Computed values

Compound  Space group  System  Functional  Volume per atom [A^3/atom]  measured
Sc6FeTe2  P-62m  no spin  r2SCAN  21.6  -
HgTe  F-43m  -  r2SCAN+rVV10  34.7  volume = 33.85 Å³/atom (diffraction)
BiSc3Te3  P21/m  -  r2SCAN+rVV10  29.3  -
NbAs  Pnma  -  r2SCAN  18.1  NbAs (I41md): volume = 17.39 Å³/atom (diffraction)